DFT results

With r²SCAN, we obtain for defect chalcopyrite zinc gallium selenide (space group I-4, No. 82) an average on-site IFC (Zn) of 95 N/m, an average on-site IFC (Ga) of 157 N/m and an average on-site IFC (Se) of 134 N/m.
With HSE06, we obtain for CaMn2O4-type manganese(II,III) oxide an electronic contribution to the dielectric constant of 5.70, a RI of 2.39, a n_max − n_min of 0.155, a below-gap reflectance of 0.168 and an electronic contribution to the polarizability of 10.4 Å³ per formula unit. Experiment gives Mn3O4 (I41/amd) a refractive index of 2.46. Experiment gives Mn3O4 (hausmannite, I41/amd) a size of the birefringence of 0.31 (at 589 nm).
Calculations on YPtP (space group P-6m2) with PBEsol+SOC yield a plasma frequency of 4.3 eV, a ⟨v_F²⟩^(1/2) of 0.57 ×10⁶ m/s, a density of states at the Fermi level for both spins of 0.40 per eV per atom, an Eliashberg coupling constant λ of 0.47, a transport EPC parameter of 0.50 and an energy below which phonons contribute 50% of the transport coupling constant λ_tr of 15 meV.
Calculations on Mn7Pd9 (space group I4/mmm, No. 139) with GGA-PBEsol yield a ρ_a(300 K) of 13 μΩ·cm and a c-axis resistivity at 300 K of 14 μΩ·cm.
With HSE06+SOC, we obtain for free holes in Tl3SbS3 (space group R3m, No. 160) a maximum power factor per unit relaxation time (PF/τ) for Seebeck magnitudes ≥ 100 μV/K at 300 K of 8.5 ×10¹⁰ W/(m K² s).
Calculations on indium bismuthide (space group P4/nmm, No. 129) with r²SCAN yield a ⟨v_F²⟩^(1/2) of 0.69 ×10⁶ m/s, a logarithmic moment ω_ln of the Eliashberg function of 5.1 meV, a λ-weighted rms phonon frequency √⟨ω²⟩ of 7.8 meV, a λ⟨ω²⟩ of 31 meV², a median phonon energy weighted by α²F(ω)/ω of 4.8 meV and a ħω_max of 17 meV.
With r²SCAN, we obtain for YAgSe2 (space group P212121) a stiffness coefficient c11 of 79.1 GPa, a stiffness coefficient c12 of 38.2 GPa, a stiffness coefficient c13 of 44.4 GPa, a stiffness coefficient c22 of 81.7 GPa, a stiffness coefficient c23 of 47.2 GPa and a stiffness coefficient c33 of 98.5 GPa.
With r²SCAN, we obtain for YCuSnS3 (space group Ama2, No. 40) a highest polar LO phonon frequency of 313 cm^-1.
With r2SCAN+rVV10, we obtain for Tl2SnAs2S6 (space group P-3) (at 300 K) a median phonon MFP for thermal transport of 2.5 nm, a median phonon group velocity (heat-carrying modes) of 1.4 km/s and a median heat-carrier lifetime of 1.7 ps.
With r2SCAN+U and HSE06, we obtain for ferrous pyrophosphate (space group P-1, No. 2) an electronic contribution to the dielectric constant of 2.99, an ionic dielectric constant of 6.72, a RI of 1.73, a n_max − n_min of 0.030, a below-gap reflectance of 0.072 and an electronic contribution to the polarizability of 11.7 Å³ per formula unit.
Calculations on SrV4O10 (space group Cm, No. 8) with r2SCAN+U and HSE06 (remark: signs depend on the cell's orientation) yield a piezoelectric constant d11 of 15.9 pC/N, a piezoelectric constant d12 of -6.1 pC/N, a piezoelectric constant d13 of -6.1 pC/N, a piezoelectric constant d15 of 10.2 pC/N, a piezoelectric constant d24 of 1.1 pC/N and a piezoelectric constant d26 of -0.3 pC/N.
Calculations on LaYMg2Ag4 (space group R-3m, No. 166) with r²SCAN yield a plasma frequency of 4.6 eV, a ⟨v_F²⟩^(1/2) of 0.48 ×10⁶ m/s, a density of states at the Fermi level for both spins of 0.78 per eV per atom, an Eliashberg coupling constant λ of 0.73, a transport EPC parameter of 0.70 and an energy below which phonons contribute 50% of the transport coupling constant λ_tr of 6.4 meV.
With HSE06+SOC, we obtain for free holes in CuPS3 (space group P42/mnm, No. 136) a S at carrier concentration 1e+18 cm⁻³ and T = 900 K of 794 μV K⁻¹, a S at carrier concentration 1e+19 cm⁻³ and T = 900 K of 596 μV K⁻¹, a S at carrier concentration 1e+20 cm⁻³ and T = 900 K of 398 μV K⁻¹ and a S at carrier concentration 1e+21 cm⁻³ and T = 900 K of 206 μV K⁻¹.
Calculations on NbP2S6 (space group P1) with r2SCAN+rVV10 yield a specific heat at constant volume at 298 K of 0.546 J/g·K.
Calculations on rock-salt lead telluride with r2SCAN+rVV10 (remark: without LO-TO splitting) yield a maximum zone-center phonon frequency (no LO-TO splitting) of 32 cm^-1. Measurements on PbTe (Fm-3m) find a highest zone-centre phonon of 31.46 cm⁻¹ (rocksalt, 296 K, inelastic neutron scattering).
Calculations on ZnAuF6 (space group P21/c, No. 14) with r²SCAN yield an rms displacement of F along the a axis at 298 K of 0.130 angstrom, an rms vibrational amplitude of F in the b direction at 298 K of 0.129 angstrom and a u_rms of F along c at 298 K of 0.131 angstrom.
Calculations on VTe2 (space group C2/m) with r2SCAN+rVV10 yield a cell volume per atom of 25.9 Å^3/atom. In experiments on VTe2 (C2/m), the volume is 24.47 Å³/atom (diffraction).
Calculations on holes in YTaO4 (space group P21/c) with r2SCAN+SOC yield a S at carrier concentration 1e+18 cm⁻³ and T = 300 K of 653 μV K⁻¹, a S at carrier concentration 1e+19 cm⁻³ and T = 300 K of 455 μV K⁻¹, a S at carrier concentration 1e+20 cm⁻³ and T = 300 K of 261 μV K⁻¹ and a S at carrier concentration 1e+21 cm⁻³ and T = 300 K of 93 μV K⁻¹.
With r²SCAN, we obtain for δ-yttrium sulfide (remark: without LO-TO splitting) a maximum zone-center phonon frequency (no LO-TO splitting) of 363 cm^-1.
Calculations on RbScHBP2O9 (space group P-1, No. 2) with HSE06 yield an electronic contribution to the dielectric constant of 2.57, a RI of 1.60, a n_max − n_min of 0.022, a below-gap reflectance of 0.054 and an electronic contribution to the polarizability of 15.2 Å³ per formula unit.
Calculations on free holes in copper gallium sulfide (space group Pmn21, No. 31) with r2SCAN+SOC (remark: The undoped crystal's own electrons and holes change the coefficient by 10 μV/K or more up to 10¹⁹ per cm³ at 300 K, up to 10²⁰ at 600 K and up to 10²⁰ at 900 K, and the second set's often at heavier doping and lower temperature too. Those values, of which some even have their sign reversed, hang on the gap, and on giving electrons and holes the same relaxation time. r2SCAN can close a real gap. HSE06 gives these bands a gap of 0.73 eV) yield a S at carrier concentration 1e+18 cm⁻³ and T = 300 K of -23 μV K⁻¹, a S at carrier concentration 1e+19 cm⁻³ and T = 300 K of 117 μV K⁻¹, a S at carrier concentration 1e+20 cm⁻³ and T = 300 K of 136 μV K⁻¹ and a S at carrier concentration 1e+21 cm⁻³ and T = 300 K of 20 μV K⁻¹.
With r2SCAN+U and HSE06, we obtain for BaMnTeO6 (space group P312, No. 149) an electronic contribution to the dielectric constant of 3.81, an ionic dielectric constant of 6.81, a RI of 1.95, a n_max − n_min of 0.290, a below-gap reflectance of 0.104 and an electronic contribution to the polarizability of 15.2 Å³ per formula unit.
Calculations on PtGeS4 (space group C2/m, No. 12) with r2SCAN+rVV10 yield a phonon free energy at 50 K of 46 meV per atom, a phonon free energy at 100 K of 44 meV per atom, a phonon free energy at 200 K of 32 meV per atom, a phonon free energy at 298 K of 11 meV per atom, a phonon free energy at 600 K of -95 meV per atom and a phonon free energy at 1000 K of -293 meV per atom.
Calculations on free holes in BaCuN (space group C2/c, No. 15) with HSE06+SOC yield a maximum PF/τ at 300 K of 4.4 ×10¹⁰ W/(m K² s), a maximum PF/τ at 600 K of 11 ×10¹⁰ W/(m K² s) and a maximum PF/τ at 900 K of 17 ×10¹⁰ W/(m K² s).